Simulation summary

CdI2-type magnesium bromide, +0.5% biaxial strain in the (0001) plane by PET-MAD-S 1.6+D3(BJ) (machine-learned potential) -> minimum optical phonon frequency ω_min at the Γ point (imaginary modes negative) 98.34 cm^-1
lanthanum scandium indium nitride (LaScInN3) (No. 44) by AM05 -> calculated electronic band gap 0.22 eV
51R-SiC (R3m), +1.5% uniaxial strain along [0001], other dimensions held by GGA-PBEsol -> E(ε) − E(0) 3.869 meV atom⁻¹, uniaxial tensile stress (negative in compression) 7.908 GPa
tetragonal WSi2 (I4/mmm), +1.2% uniaxial strain along [110] by GGA-PBEsol -> average volume per atom 13.5 Å³/atom; vs measured: unstrained WSi2 (I4/mmm): volume 13.48 Å³/atom (diffraction)